First-principles data

| Compound | Symmetry | Case | Theory | Remark | Result | experiment |
|---|---|---|---|---|---|---|
| ordered Mg0.5Zn0.5O | R-3m, No. 166 | - | PBE+D3(BJ) | - | ΔE relative to R3m -106.6 meV per atom | - |
| ZrWO5 | I4mm, No. 107 | - | PBEsol | - | V/N 20 Å^3/atom | - |
| C | - | isolated sheet, uniaxial strain of +1% in the sheet plane, transverse to the shortest primitive vector | LCBOP (force field) | - | strain energy per atom 2.519 meV per atom; uniaxial stress as force per unit width (positive for tension) 3.058 N/m | - |
| Rb2KAlF6 | Fm-3m, No. 225 | - | PBEsol | - | V/N 16 Å^3/atom | - |
| ZrTaGe2 | Pmmm | - | PET-MAD-S 1.6 (machine-learned potential) | without LO-TO splitting | highest-frequency Γ mode without LO–TO splitting 295 cm-1 | - |
| WCo2 | Fd-3m, No. 227 | - | LDA | doubtful | formation enthalpy -0.1 eV per atom | - |
| InGaN2 | P3m1 | +0.75% uniaxial strain along [1-100] | PET-MAD-S 1.6 (machine-learned potential) | - | V/N 13 Å^3/atom | - |
| ordered Zn0.5Cd0.5In2Se4 | C2, No. 5 | - | LDA | - | m_e* 0.10 m_0 | - |
| InGa2PSb2 | P3m1 | on the lattice of InGa2PAs2 | PBEsol | - | near-Fermi-level density of states (DOS, window half-width ≈ 0.2 eV) 0.116 states/eV per atom | - |
| Li2CuW2O8 | P-1, No. 2 | -3% uniaxial deformation along [100] | revPBE | - | magnetic moment per atom 0.1 Bohr magnetons per atom | - |
| ZrAg | Pm-3m, No. 221 | - | EAM (force field) | - | ΔE relative to P4/nmm 44.56 meV per atom | - |
| ordered Sn0.5Si0.5O2 | F-43m, No. 216 | - | LDA | - | formation enthalpy -2.2 eV per atom | - |
| MnZn3 | Pm-3m, No. 221 | constrained to the MnNi3 lattice | WC | - | magnetic moment per atom 0.3 Bohr magnetons per atom | - |
| ZrTiO4 | P2/c | -1.2% biaxial strain in the (001) plane | PBEsol | - | V/N 13 Å^3/atom | - |
| SrTi2HfO6 | R32, No. 155 | P = 6 GPa | PBE | - | magnetic moment per atom 0.1 Bohr magnetons per atom | - |
| ordered In0.5Al0.5Sb | P3m1, No. 156 | - | HSE06@PBE | - | calculated E_gap 1.0 eV | - |
| Hf2N | P4_2/mnm, No. 136 | +2.4% equibiaxial strain in (110) | PBE | - | near-Fermi-level density of states (DOS, window half-width ≈ 0.2 eV) 0.431 states/eV per atom | - |
| SnZnO2 | Pm | at 0.5 GPa | LDA | - | calculated minimum direct energy gap 0.484 eV | - |
| LiCaIn2 | F-43m | - | PBEsol | - | density ρ 4.955 g/cm3; ⟨d_NN⟩ 3.111 Å; lattice parameter along the a axis 7.185 Å; mean bond length between the Ca site and its 8 nearest neighbours 3.111 Å | - |
| Zn5SeTe4 | Imm2 | - | PBE | doubtful: it includes the strain energy of another functional's geometry | formation enthalpy -0.5 eV per atom | - |
| Ge2SbInS5 | P3m1, No. 156 | - | HSE06 | - | calculated minimum direct energy gap 1.004 eV | - |
| ordered AlAs0.75Sb0.25 | Cm, No. 8 | - | MS2 | doubtful: it includes the strain energy of another functional's geometry | formation enthalpy -0.5 eV per atom | - |
| rock-salt PbSe | Fm-3m, No. 225 | - | PBE | - | V/N 30 Å^3/atom | volume = 28.71 Å³/atom (diffraction) |
| Ti6GaBSb | P-6 | at 4 GPa | PBEsol | - | near-Fermi-level density of states (DOS, window half-width ≈ 0.2 eV) 0.658 states/eV per atom | - |
| Mn2FeTe3 | R32, No. 155 | -1.5% equibiaxial strain in (0001) | r2SCAN | - | near-Fermi-level density of states (DOS, window half-width ≈ 0.4 eV) 0.672 states/eV per atom; spin polarization near the Fermi level -19.84 %; maximum local spin moment 4.040 μ_B | - |
| GaAlInP3 | P3m1, No. 156 | P3m1 chemical order, 50% hetero-pairs | PET-OMAD-S+D3(BJ) (machine-learned potential) | - | total energy with respect to the P3m1 configuration with 33% unlike-atom pairs -8.440 meV per atom | - |
| ordered Sc0.8In0.2N | Immm, No. 71 | -1.2% uniaxial deformation along [001] | r2SCAN | - | hole effective mass (harmonic mean over directions) 0.513 m_0; strain energy per atom 2.075 meV per atom; stress along the uniaxial loading direction (positive for tension) -4.468 GPa | - |
| AgCu5I6 | Pm, No. 6 | +0.75% uniaxial deformation along [010] | PBE+D3(BJ) | - | calculated minimum direct energy gap 1.017 eV | - |
| WSe3 | P4/nmm, No. 129 | - | revTPSS | doubtful: it includes the strain energy of another functional's geometry | formation enthalpy 0.2 eV per atom | - |
| ordered Sn0.375Si0.625 | C2/c, No. 15 | - | PET-OMAD-S (machine-learned potential) | - | Debye temperature from elastic constants 314.6 K | - |
| hexagonal CdS | - | - | r2SCAN | - | V/N 25 Å^3/atom | volume = 25.12 Å³/atom (diffraction) |
| 15R-ZnS | - | R3m (form 2) before relaxation | PBE | - | calculated minimum direct energy gap 2.039 eV | ZnS (F-43m): band gap = 3.7 eV (295 K, optical transmission) |